Calculated properties

ordered Mg0.75Zn0.25I2 (P-3m1, No. 164) / PET-MAD-S 1.6+D3(BJ) (machine-learned potential) / GH: 11.48 GPa / aggregate Young's modulus Y (VRH): 28.47 GPa / elastic stiffness c11: 52.23 GPa / elastic stiffness c12: 15.08 GPa / elastic stiffness c13: 5.32 GPa / elastic stiffness c33: 23.89 GPa
Zn3SeTe2 (P3m1, No. 156), (11-20)-oriented surface, 4.3 Å film / PBEsol+D3 / calculated VBM–CBM gap: 2.67 eV
Cd3SeTe2 (P3m1, No. 156) / PBE0@PBE / calculated smallest direct gap: 1.606 eV
Y2O3 (R-3c), (0001) surface, 10.1 Å film / r2SCAN+rVV10 / ionization potential (IP): 3.77 eV
TiMoN2 (P-6m2, No. 187), (11-20)-oriented surface, 7.1 Å film / GGA-PBEsol / density of states N(E) averaged over approximately EF ± 0.2 eV: 0.655 states/eV per atom
In3Al2GaN6 (P31m, No. 157) / PBE+D3(BJ) / electron effective mass m*: 0.13 m₀
fluorite-type CoSi2, (111)-oriented surface, 9.2 Å film / RPBE (remark: doubtful: it includes the strain energy of another functional's geometry) / γ_surf: 1.34 J m-2
C11b NbSi2, (001)-oriented surface, 4.1 Å film / GGA-PBEsol / mean nearest-neighbor separation: 2.486 Å / film thickness measured between the outermost atomic centers: 2.428 Å / minimum interatomic distance: 2.428 Å
Sn3PbSe3S (P4/mmm, No. 123) / vdW-DF2 / heat of formation: -0.62 eV/atom
CdZnMo2O8 (P2, No. 3) / DFT-LDA (remark: doubtful) / directionally averaged hole effective mass (harmonic mean): 1.634 m₀
orthorhombic PtSi (Pnma), (010) surface, 7.2 Å film / GGA-PBE (remark: doubtful: it includes the strain energy of another functional's geometry) / γ_surf: 1.44 J m-2
ordered Hf0.5Ti0.5Si2 (Amm2, No. 38), (010)-oriented surface, 3.6 Å film / GGA-PBE / γ_surf: 1.94 J m-2
Sb2AsS2 (C2/m, No. 12), (110)-oriented surface, 7.3 Å film / r2SCAN meta-GGA / ionization potential (IP): 5.39 eV
Bi3SbSe3Te3, Ti replacing Bi (site 1 of 3) in a sheet, 1 in 6 / GGA-PBEsol (remark: doubtful: the moment doesn't fit the electron count, so bands are partly filled on this k-mesh) / net spin magnetisation per cell: 0.778 μ_B / largest local spin magnetic moment μ_spin: 0.373 μ_B
LaPd5 (P6/mmm) / GGA-PBEsol / heat of formation: -0.55 eV/atom
Ga2Cu (Fm-3m) / GGA-PBEsol / lattice parameter a: 5.762 Å / density: 7.046 g/cm3 / mean nearest-neighbor separation: 2.495 Å / minimum interatomic distance: 2.495 Å
NbSi3C4 (P3m1, No. 156) / GGA-PBEsol (remark: doubtful: the average over energy may be far from the value at the Fermi level itself, and can even change the other way) / density of states N(E) averaged over approximately EF ± 0.4 eV: 0.253 states/eV per atom
K, (0001) slab, about 8 Å thick, with Na for the outermost K / PBE+SOC / density of states N(E) averaged over approximately EF ± 0.2 eV: 0.815 states/eV per atom
cubic Rb2PtI6, (111)-oriented surface, 12.9 Å film / HSE06@PBE / calculated VBM–CBM gap: 1.40 eV; vs observed: bulk Rb2PtI6 (Fm-3m): optical gap 1.33 eV (powder)
ordered Si0.5Ge0.25Sn0.25 (P3m1, No. 156), (11-20)-oriented surface, 8.2 Å film, hydrogen-capped / HSE06 hybrid DFT / ionization potential (IP): 5.14 eV
In2AlGaSe2Te2 (Pm, No. 6), 2D sheet, 1 layer / PBE+D3(BJ) / cleavage energy: 0.31 J m-2
PdAuSn8 (C222), (010) surface, 17.3 Å film / PET-OMat-S (machine-learned potential) / γ_surf: 0.30 J m-2
CuCrF4 (Cmmm, No. 65), (100)-oriented surface, 13.5 Å film / GGA-PBEsol / magnetic moment per atom: 0.55 μB/atom
In2GaS4 (P3m1, No. 156), neutral In vacancy (4-fold site), 28-atom cell / PBE+D3(BJ) (remark: doubtful) / density of states N(E) averaged over approximately EF ± 0.4 eV: 0.119 states/eV per atom
tungstenite (WS2) (P63/mmc, No. 194) / HSE06@PBE / calculated VBM–CBM gap: 1.46 eV; vs observed: band gap 1.4 eV (2H, bulk, indirect)
ordered GaSe0.5S0.5 (P63mc, No. 186), 2D sheet, 3 layers / DFT-LDA (remark: doubtful) / ionization potential (IP): 5.39 eV
ordered BiBr1.5I1.5, 2D sheet / revPBE+D3(BJ) (remark: doubtful) / ionization potential (IP): 6.72 eV
ordered Hf0.75Zr0.25N (R-3m, No. 166), (11-20)-oriented surface, 8.0 Å film / DFT-LDA (remark: doubtful: it includes the strain energy of another functional's geometry) / γ_surf: 3.37 J m-2
InPS4 (C2), As substituting for S (site 1 of 2), under +0.75% of biaxial strain in the (100) plane, 5% As / DFT-LDA / net spin magnetisation per cell: 1 μ_B / largest local spin magnetic moment μ_spin: 0.750 μ_B
Ru3Ni (P-6m2, No. 187), under +1% of biaxial strain in the (0001) plane / r2SCAN meta-GGA / density of states N(E) averaged over approximately EF ± 0.4 eV: 1.042 states/eV per atom
Sc3InAl2Sb6 (P4mm) / GGA-PBE / lattice parameter a: 4.093 Å / c-axis length: 18.49 Å
GaSb (I-4m2, No. 119), (100)-oriented surface, 13.6 Å film / r2SCAN+D3(BJ) / density of states N(E) averaged over approximately EF ± 0.2 eV: 0.396 states/eV per atom